Simulation summary

DFT-r2SCAN run on intermetallic Cu8ZnIn3 (R3m, rhombohedral) finished: atomic volume = 14.2 Å^3/atom
r2SCAN+rVV10 run on Cs4Ge(P2S6)2 (C2/c, monoclinic) finished: bulk modulus B = 13 GPa
r2SCAN+rVV10 run on Cs2NiWS4 (Fddd) finished: calculated Eg (direct) = 1.13 eV, calculated E_gap with SO coupling = 0.94 eV
DFT-r2SCAN run on Ir2NiGe (Fmmm) finished: density of states at the Fermi energy including spin-orbit interaction = 0.51 per eV per atom
DFT-HSE06 run on Ba3SiN3H (Cmce, orthorhombic) finished: calculated Eg (direct) = 2.35 eV, calculated E_gap with SO coupling = 2.30 eV
r2SCAN+rVV10 run on C5H5CoN5O3 (P-1) finished: stiffness coefficient c45 = 2.2 GPa, stiffness coefficient c46 = -5.9 GPa, stiffness coefficient c56 = -5.7 GPa
DFT-r2SCAN run on LiSbSeS (Cc, monoclinic) finished: mean Bader basin volume V_Bader of Li = 4.3 Å³, mean Bader basin volume V_Bader of Sb = 22.5 Å³, mean Bader basin volume V_Bader of Se = 31.7 Å³, mean Bader basin volume V_Bader of S = 35.0 Å³
r2SCAN shifted to the HSE06 gap run on Ca3OSe2 (C2/c) finished: direct absorption edge (α = 1 μm⁻¹) = 3.96 eV, calculated absorption edge offset above Eg = 0.13 eV, direct absorption edge (α = 10 μm⁻¹) = 4.32 eV, direct absorption coefficient at 589 nm = 0.00 per μm, ideal solar cell efficiency η (thickness L = 0.5 μm, direct absorption) = 0.1 %
DFT-r2SCAN run on magnesium iridium germanide (MgIrGe) (Pnma, orthorhombic) finished: bulk modulus B = 144 GPa
r2SCAN+rVV10 run on Ba3Sb2F (Cmcm, orthorhombic) finished: unscreened Drude plasma frequency ħω_p = 2.33 eV, minimum unscreened plasma energy over polarizations = 0.07 eV, energy of the lowest plasmon mode = 8.18 eV, percentage of solar radiation absorbed by an opaque slab = 70 %, visible light transmission (VLT) through a 10 nm film = 54 %, width of the energy range where the principal components of Re ε differ in sign = 0.44 eV
DFT-r2SCAN run on intermetallic Co4NiIr3 (C2/m, monoclinic) finished: elastic shear modulus = 101 GPa, Young modulus = 265 GPa, Poisson ratio (ν) = 0.31, volumetric mass density = 14.5 g/cm³, B = 237 GPa, elastic anisotropy (universal index) = 1.4
r2SCAN+U run on CuHg(SeO3)2 (P21/c) finished: atomic volume = 14.8 Å^3/atom [measured: volume = 14.51 Å³/atom (293 K, diffraction)]
r2SCAN+SOC run on NaHAt (P-1, triclinic) finished: spin splitting of the valence band = 0.00 meV, spin-splitting parameter α of the valence band = 0.00 eV Å, spin-splitting energy ΔE (CB) = 0.00 meV, spin-splitting coefficient α for conduction electrons = 0.00 eV Å
r2SCAN+rVV10 run on CdIrCl6 (C2) finished: ρ × λ (worst axis) = 89.3 ×10⁻¹⁶ Ω m², current spin polarization = -100 %
r2SCAN+rVV10 run on H14B12O12 (P21/c) finished: closest H–O contact distance = 0.98 angstrom, closest B–O contact distance = 1.43 angstrom
r2SCAN+rVV10 run on Lu(OH)2Cl (Pnma) finished: calculated band gap = 5.36 eV
DFT-r2SCAN run on HfTi2P (Cmcm) finished: mean Bader basin volume V_Bader of Hf = 18.2 Å³, mean Bader basin volume V_Bader of Ti = 13.4 Å³, mean Bader basin volume V_Bader of P = 21.2 Å³
DFT-r2SCAN run on intermetallic Pt8Cu2Al (C2/m, monoclinic) finished: Al quadrupolar coupling magnitude = 2.52 MHz, highest Al NQR frequency = 0.747 MHz
r2SCAN+U run on BaFe2Si2O7 (P2_1/c, monoclinic) finished: magnetic moment per atom = 0.00 Bohr magnetons per atom
DFT-r2SCAN run on intermetallic CaCo2In3 (Cmcm, orthorhombic) finished: atomic volume = 20.2 Å^3/atom
r2SCAN+U run on barium copper mercury fluoride (BaCuHg2F8) (P-1, triclinic) finished: atomic volume = 15.3 Å^3/atom
DFT-r2SCAN run on intermetallic HfCo4Ga (F-43m, cubic) finished: optical dielectric constant (real part, 633 nm) = -2.5, imaginary relative permittivity (2nk) at 633 nm = 33
DFT-r2SCAN run on strontium aluminum silicide (Sr2Al7Si) (P-4m2, tetragonal) finished: Al–Al nearest-neighbor distance = 2.62 angstrom, closest Al–Si contact distance = 2.62 angstrom, closest Sr–Al contact distance = 3.44 angstrom
DFT-r2SCAN run on Sc5P4S (I4/m, tetragonal) finished: stiffness coefficient c11 = 220 GPa, stiffness coefficient c12 = 51.1 GPa, stiffness coefficient c13 = 38.6 GPa, stiffness coefficient c33 = 238 GPa, stiffness coefficient c44 = 61.2 GPa, stiffness coefficient c66 = 74.0 GPa
DFT-r2SCAN run on intermetallic LaNiCu2Ga (Imm2, orthorhombic) finished: stiffness coefficient c44 = 39.9 GPa, stiffness coefficient c55 = 38.7 GPa, stiffness coefficient c66 = 2.6 GPa
DFT-r2SCAN run on intermetallic RuRhAl2 (P4/mmm, tetragonal) finished: ε2^inter(0.5 eV) = 31, ε2^inter(0.75 eV) = 15, ε2^inter(1 eV) = 11, ε2^inter(1.25 eV) = 8.8, ε2^inter(1.5 eV) = 7.7, ε2^inter(2 eV) = 9.1
r2SCAN+rVV10 run on barium manganese indium sulfide (Ba2MnInS5) (Cmc2_1, orthorhombic) finished: mean Bader basin volume V_Bader of Ba = 25.4 Å³, mean Bader basin volume V_Bader of Mn = 11.9 Å³, mean Bader basin volume V_Bader of In = 16.2 Å³, mean Bader basin volume V_Bader of S = 29.3 Å³
DFT-r2SCAN run on intermetallic Sr2PdCuGa4 (Amm2, orthorhombic) finished: electron occupation of the 4d subshell per palladium atom = 9.3, Pd 4d-band center vs. EF (occupied states) = -3.58 eV, electron occupation of the 3d subshell per copper atom = 9.7, Cu 3d-band center vs. EF (occupied states) = -3.49 eV, electron occupation of the 4s subshell per gallium atom = 1.3, Ga 4s-band center vs. EF (occupied states) = -6.16 eV
r2SCAN+rVV10 shifted to the HSE06 gap run on cesium magnesium zinc chloride (CsMgZnCl5) (C2/c, monoclinic) finished: refractive index at 589 nm in a direction 24° from the a axis = 1.69, refractive index for 589 nm light polarised parallel to the b-axis = 1.71, refractive index at 589 nm at 45° to the c axis = 1.72
DFT-r2SCAN run on Ti4Nb4Mo (I4/mmm) finished: width of the energy range where the principal components of Re ε differ in sign = 0.00 eV, mean imaginary part of the interband dielectric function from 800 to 2500 nm = 67
DFT-r2SCAN run on intermetallic La2Mg4PdPt (Amm2, orthorhombic) finished: bulk modulus B = 60 GPa
DFT-r2SCAN run on lanthanum copper tin selenide (LaCuSnSe3) (Pnma, orthorhombic) finished: atomic volume = 25.1 Å^3/atom